First-principles data

According to revPBE, half-Heusler zirconium nickel tin (F-43m) has a V/N of 20 Å^3/atom. In experiments on it, the volume is 19.04 Å³/atom (diffraction).
At the DFT (PBE) level, tetragonal LaBiAl2O6 (P4/mmm) shows a V/N of 11 Å^3/atom.
At the DFT (PBEsol) level, orthorhombic Cs4Ge3S3 (Fmm2) shows a V/N of 35 Å^3/atom.
At the DFT (r2SCAN) level, monoclinic selenium (Se) (C2/m) shows a V/N of 23 Å^3/atom. As measured, Se (P21/c) has a volume of 30.28 Å³/atom (diffraction).
According to DFT (PBEsol), monoclinic zirconium titanate (ZrTiO4) (P21/m) (under 9 GPa) has a V/N of 10 Å^3/atom.
According to SevenNet-0 (machine-learned potential), nickel (Ni) (+0.75% (001) biaxial strain) has a V/N of 11 Å^3/atom. As measured, unstrained Ni (Fm-3m) has a volume of 10.94 Å³/atom (293 K, diffraction).
According to MACE-MPA-0 (machine-learned potential), orthorhombic Ta2Nb3C2N3 (Amm2) (+1.2% (001) biaxial strain) has a V/N of 11 Å^3/atom.
According to PET-OMat-S (machine-learned potential), orthorhombic PZO (PbZrO3) (Amm2) (-1% (010) biaxial strain) has a V/N of 15 Å^3/atom. As measured, unstrained PbZrO3 (Amm2) has a volume of 14.36 Å³/atom (diffraction).